DFT results

formula, symmetry, case, functional, remark, result, lab value
SnCs2Br2I4(1 0 1) surface, "I4/mmm, #139", 20.5 Å thin film, GGA-PBE, -, surface energy σ 0.0 J/m², -
Pb4S2SeTe(11-20) surface, "R3m, #160", 11.0 Å thin film, r²SCAN, doubtful: it includes the strain energy of another functional's geometry, surface energy σ 0.4 J/m², -
CoFe, -, "(110) film, about 10 Å thick, with Al for the outermost Fe", GGA-PBEsol, -, electron work function 4.8 eV, -
Bi2O2Se (bismuth oxyselenide), "I4/mmm, #139", "(1 0 1) slab, 7.4 Å thin film", r²SCAN, -, conduction band minimum below the vacuum level 2.8 eV, -
SnSiO4, "I41/amd, #141", -, GGA-PBE, -, D_calc 5.299 g/cm³; nearest-neighbor distance averaged over all atoms 1.724 Å; cell length c 6.124 Å; average bond length from Sn to its 8 closest atoms 2.205 Å, -
Al10MoNb, "R-3, #148", "manganese replacing molybdenum (Mn_Mo), 1 out of 4", GGA-PBE, -, cell length a 4.985 Å; cell length c 26.46 Å; ⟨d⟩ from the doped site to its 12 NNs 2.781 Å; lattice volume change on a per-atom basis -0.635 %, -
Si2CGe, "P-4m2, #115", "neutral germanium monovacancy (V_Ge), 32-atom supercell, elemental reference states", PET-MAD-S 1.6 (machine-learned potential), -, E_form 0.2 eV, -
orthorhombic InS, Pnnm, -, GGA-PBE, doubtful: it relaxed to a cell whose proportions differ from the given one's by over 8%, cell volume per atom 26 Å3/atom, volume = 23.29 Å³/atom (diffraction)